When InGaZnO4 (indium gallium zinc oxide) in R3m (uniaxial [11-20] strain of -1.5%) is calculated with optB88-vdW, the calculated lowest direct band-gap energy E_dir is 1.201 eV. In the lab, unstrained InGaZnO4 (R-3m) shows a band gap of 3.5 eV (single crystal). We ran GW (G₀W₀@PBE) on ScSbSe2Te in R3m and found that its calculated lowest direct band-gap energy E_dir is 1.096 eV. When Al4PAs2Sb in Pmm2 is calculated with PW91, the calculated lowest direct band-gap energy E_dir is 0.965 eV. When ZnCdSSe in P3m1 (lattice fixed to that of HgZnSSe) is calculated with PBEsol, the calculated lowest direct band-gap energy E_dir is 0.518 eV. When Cd0.5Zn0.5S0.5Se0.5 (wurtzite, P63mc) is measured, the band gap is 2.45 eV (film, 300 K, optical transmission). We ran HSE06@PBE on Al2Li2SiGe3O12 in P1 and found that its calculated lowest direct band-gap energy E_dir is 5.580 eV. We ran GW (G₀W₀@PBE) on wurtzite AlN in P63mc (-2.4% biaxial strain in the (10-10) plane) and found that its calculated lowest direct band-gap energy E_dir is 5.805 eV. In experiments on unstrained AlN (wurtzite, P63mc), the band gap is 6.2 eV (300 K, direct). We ran LDA (VWN) on HfSiC2 in R3m (+3.38% shear strain between [11-20] and [1-100]) and found that its calculated lowest direct band-gap energy E_dir is 1.153 eV. We ran PBEsol on lonsdaleite Si (uniaxial [1-100] strain of +0.5%) and found that its calculated lowest direct band-gap energy E_dir is 0.904 eV. In experiments on unstrained Si (diamond, Fd-3m), the smallest direct gap is 3.35 eV (0 K, at zone centre). When a nanosheet of ScInSe3 (scandium indium selenide) is calculated with HSE06, the calculated lowest direct band-gap energy E_dir is 1.340 eV. We ran LDA on Ge2As2Te5 in P-3m1 (-1% (0001) biaxial strain) and found that its calculated lowest direct band-gap energy E_dir is 0.501 eV. When InN in F-43m is calculated with HSE06, the calculated lowest direct band-gap energy E_dir is 0.383 eV. Measurements on it find a band gap of 0.61 eV (zincblende, direct). We ran PBEsol on cubic diamond (C) (+1% (110) biaxial strain) and found that its calculated lowest direct band-gap energy E_dir is 5.263 eV. Experimentally, unstrained C (diamond, Fd-3m) has a smallest direct gap of 7.3 eV (Γ25'v to Γ15c). When LuYO3 in P3m1 (+1% uniaxial strain along [11-20]) is calculated with AM05, the calculated lowest direct band-gap energy E_dir is 4.463 eV. When tetragonal ZrO2 is calculated with HSE06, the calculated lowest direct band-gap energy E_dir is 5.805 eV. In the lab, ZrO2 (tetragonal, P42/nmc) shows a smallest direct gap of 5.87 eV (film, nanostructure, 5 nm layers in Al2O3 nanolaminate, Al2O3 absorption subtracted, optical transmission and reflection). When LiBiSe2 (lithium bismuth selenide) in R-3m is calculated with PBE0@PBE, the calculated lowest direct band-gap energy E_dir is 1.975 eV. When InGaSe2 (indium gallium selenide) in P-6m2 is calculated with GW (G₀W₀@PBE), the calculated lowest direct band-gap energy E_dir is 1.233 eV. We ran optB88-vdW on h-BN ((0001) plane strained biaxially by -3%, remaining dimensions unchanged) and found that its calculated lowest direct band-gap energy E_dir is 3.876 eV. Measurements on BN (hexagonal (h-BN), P63/mmc) find a smallest direct gap of 6.45 eV (film, doped, 300 K, photocurrent excitation spectroscopy). We ran LDA on epsilon-InSe (remark: doubtful: the gap is so narrow that the bands may be crossed or inverted) and found that its calculated lowest direct band-gap energy E_dir is 0.099 eV. As measured, InSe (P-6m2) has a band gap of 1.31 eV (4 K, near-band-edge photoluminescence peak). When LiZnP (lithium zinc phosphide) in F-43m is calculated with HSE06@PBE, the calculated lowest direct band-gap energy E_dir is 2.397 eV. We ran HSEsol on α-quartz SiO2 in P3221 (-4.5% biaxial strain in the (0001) plane) and found that its calculated lowest direct band-gap energy E_dir is 8.013 eV. When unstrained SiO2 (P42/mnm) is measured, the optical gap is 8.75 eV (single crystal, 290 K, optical absorption threshold). We ran HSE06@PBE on Cs2PdF6 in Fm-3m (+2% uniaxial strain along [111]) and found that its calculated lowest direct band-gap energy E_dir is 4.588 eV. We ran GW (G₀W₀@PBEsol) on AlBAs2 in R3m and found that its calculated lowest direct band-gap energy E_dir is 1.369 eV. When AlB3P4 in P-43m is calculated with B3PW91, the calculated lowest direct band-gap energy E_dir is 2.283 eV. When SrCN2 in R-3m (lattice fixed to that of CaCN2) is calculated with GW (G₀W₀@PBE), the calculated lowest direct band-gap energy E_dir is 6.308 eV. We ran HSE06 on B2NAs in P-4m2 ((110) plane strained biaxially by +1%, remaining dimensions unchanged) and found that its calculated lowest direct band-gap energy E_dir is 0.923 eV. We ran HSE06@PBE on K2NiF4-type ZrSr2O4 and found that its calculated lowest direct band-gap energy E_dir is 5.296 eV. When rock-salt SnSe in Fm-3m is calculated with PBE+SOC, the calculated lowest direct band-gap energy E_dir is 0.195 eV. Measurements on SnSe (orthorhombic (GeS-type, Pnma)) find a smallest direct gap of 1.07 eV (single crystal, 20 K, photoreflectance). When In2Na2GeS6 in Cc is calculated with PBE, the calculated lowest direct band-gap energy E_dir is 2.256 eV. Experimentally, it has a band gap of 3.17 eV (powder, 298 K, UV-vis diffuse reflectance). When MoWS2Se2 in P-6m2 is calculated with GFN1-xTB (tight binding), the calculated lowest direct band-gap energy E_dir is 1.421 eV. Measurements on MoWS2Se2 (alloy, P63/mmc) find an optical gap of 1.74 eV (nanostructure, UV-Vis absorbance). When YTlO3 in R32 (on the lattice of YInO3) is calculated with PBE, the calculated lowest direct band-gap energy E_dir is 1.531 eV. We ran PBE on In2GeHfO7 in Cm (-1.5% (001) biaxial strain) and found that its calculated lowest direct band-gap energy E_dir is 2.287 eV. We ran LDA on BiAl3O6 (bismuth aluminum oxide) in Cm and found that its calculated lowest direct band-gap energy E_dir is 1.618 eV.